Calculated properties

* CaAgCoAs2 in I-4m2: PBEsol (remark: not the ground state) volume 18.2 Å³/atom
* GaAlTe2 in P3m1, trigonal, freestanding sheet, 2 ML: HSE06@PBE electron affinity 3.54 eV
* Rb2S3 in Cmc21, (100) surface, 11.3 Å film: HSE06@PBE electron affinity 2.70 eV
* SnGeSe2 in Pmc2_1, orthorhombic, freestanding sheet, 3 ML: HSE06@PBE (remark: doubtful) electron affinity 4.00 eV
* GeSi2N4 in Imma, orthorhombic, neutral silicon-on-nitrogen antisite (Si(N)) (next to 1 Ge and 3 Si), 28-atom host supercell, chemical potentials taken from the elemental phases: PBEsol formation energy 8.33 eV
* Li2TaNbO6 in R3, rhombohedral: vdW-DF2 bulk modulus 81 GPa
* MgCd3Zn2S6 in P3m1, trigonal, neutral magnesium-on-sulfur antisite (Mg(S)) (site 4 of 6), 36-atom host supercell, chemical potentials taken from the elemental phases: LDA (remark: doubtful: it includes the strain energy of another functional's geometry) formation energy 6.06 eV
* AgPdAl2 in Fm-3m, cubic: r2SCAN lattice constant a 6.214 Å
* Cd2SeTe in P3m1, trigonal, (11-20) face, 9.1 Å slab: MS2 electron affinity 4.02 eV
* rock-salt niobium(IV) carbide in Fm-3m, cubic, (001) face, 9.0 Å slab: LDA (remark: doubtful: it includes the strain energy of another functional's geometry) surface energy 1.85 J/m2 [expt.: NbC (Fm-3m): mean surface energy = 2.35 J/m²]
* MgO (magnesium monoxide), (0001) thin film, ~11 Å thick, outermost Mg replaced by Ni: MS2 density of states within about 0.2 eV of the Fermi level 0.295 states/eV per atom, spin polarisation near the Fermi level -99.99 %, largest spin moment on one atom 1.633 μB
* demicheleite-(I) (bismuth thioiodide), (010) face, 4.2 Å slab: BLYP calculated smallest direct gap 2.234 eV [expt.: bulk BiSI (Pnma): smallest direct gap = 1.63 eV (room-temperature photoluminescence peak)]
* CaNiPI in R3m, rhombohedral, freestanding sheet, 2 ML: LDA magnetic moment 0.00 μB/atom
* Pb4SnSe5 in I4/mmm: HSE06 (remark: doubtful: the step to a band edge, which was taken from another method's bands, may not hold here) calculated band gap 0.22 eV
* wurtzite cadmium monoxide: r²SCAN+D3(BJ) calculated smallest direct gap 0.151 eV [expt.: CdO (Fm-3m): smallest direct gap = 2.3 eV (approximate)]
* SiO2 (silicon(IV) oxide), (001) thin film, ~8 Å thick, outermost Si replaced by Ge: PBE electron affinity 5.16 eV
* O3I in P-1, triclinic, freestanding sheet, 1 layer thick: PBE+D3(BJ) (remark: doubtful) formation energy -0.24 eV/atom
* SnSb2Te4, bismuth-on-tin substitution (Bi(Sn)) in a sheet, biaxial ε_∥ = +1%, doping level 1 in 4: rVV10 work function 4.21 eV
* Al6P5As in R3, rhombohedral: PBE+D3(BJ) (remark: doubtful: it includes the strain energy of another functional's geometry) formation energy -0.55 eV/atom
* WC-type molybdenum mononitride in P-6m2, hexagonal, (11-20) face, 12.8 Å slab: PBEsol density of states within about 0.2 eV of the Fermi level 0.568 states/eV per atom
* PdNb2S6 in C2/m, sheet, 1 layer: vdW-DF-cx cleavage energy 0.44 J/m2
* L12 AuAg3 in Pm-3m, cubic, (111) face, 4.8 Å slab: PET-OMAD-S (machine-learned potential) surface energy 0.98 J/m2
* rock-salt lithium iodide, (110) face, 8.5 Å slab: PBE electron affinity 2.21 eV [expt.: LiI (Fm-3m): electron affinity = 1.4 eV]
* bcc indium metal, (111) face, 8.8 Å slab: PBE surface energy 0.34 J/m2 [expt.: In (phase not stated): mean surface energy = 0.674 J/m² (high temperature, printed temperature unit doubtful)]
* Zr3SiO8 in Cmmm, orthorhombic, bismuth-on-zirconium substitution (Bi(Zr)) (site 2 of 2), 1 out of 6: optB88-vdW calculated widest gap near the Fermi level 2.058 eV, calculated gap between filled and empty levels 0.000 eV
* α-molybdenum(III) chloride, freestanding sheet, 2 ML: HSE06@PBE calculated band gap 1.65 eV
* CsAg3S2 in C2/m, monoclinic, (100) face, 21.9 Å slab: LDA electron affinity 3.78 eV
* PtPdSi2 in Pmc2_1, orthorhombic, (010) face, 12.0 Å slab: WC density of states within about 0.2 eV of the Fermi level 0.452 states/eV per atom
* Sb2S2Te in Cm: PBE+D3(BJ) calculated band gap 0.55 eV
* C15 CaIr2 in Fd-3m, cubic, neutral missing calcium atom (v(Ca)), supercell size: 24 atoms, chemical potential limit: Ca-rich: PET-OMAD-S (machine-learned potential) formation energy 3.85 eV
* InAlS3 in Cm, monoclinic: r²SCAN+D3(BJ) calculated band gap 1.39 eV
* Si (elemental silicon) in Ia-3, cubic, (110) face, film thickness: 14.1 Å, termination: H: r²SCAN+rVV10 electron affinity 4.35 eV